DFT results

Compound	Symmetry	experiment	Functional	Result
L12 TiPd3	Pm-3m	TiPd3 (P63/mmc): formation enthalpy = -260 kJ/mol (powder, direct synthesis calorimetry)	r²SCAN+rVV10	E_form -0.7 eV/atom
LaTeS	Cmce	-	r²SCAN	E_form -1.9 eV/atom
ordered Ga0.5Al0.5Sb	I-42d	-	the study of doping limits (r²SCAN+rVV10, against HSE06's band edges)	p-type pinning energy relative to the VBM -0.67 eV; n-type dopability limit below the conduction-band minimum (CBM) 0.06 eV
UMoO4F4	P321	-	r²SCAN+rVV10	mean atomic volume 17 Å^3/atom